Compound; Symmetry; Case; Theory; Volume [Å³/atom]; lab value
wurtzite BP; P63mc; -3% biaxial strain in the (0001) plane; DFT (LDA); 10.7; unstrained BP (F-43m): volume = 11.68 Å³/atom (diffraction)